Simulation summary

Compound  Symmetry  System  measured  Method  Result
tetragonal Pd2GdSi2  I4/mmm  -  -  LDA (VWN)  magnetic moment per atom 1.40 Bohr magnetons per atom
tetragonal CaBaP  P4/nmm  -  -  r²SCAN  near-Fermi-level density of states (DOS, window half-width ≈ 0.2 eV) 1.016 states/eV per atom
orthorhombic GaInS3  Cmc21  (010) in-plane biaxial strain of +2.4%  unstrained GaInS3 (P61): band gap 2.73 eV (imaging spectroscopic ellipsometry)  DD-RSH-CAM  calculated band gap 2.85 eV
AsO2  Pmna  at 1.5 GPa  -  r2SCAN+D3(BJ)  near-Fermi-level density of states (DOS, window half-width ≈ 0.4 eV) 0.021 states/eV per atom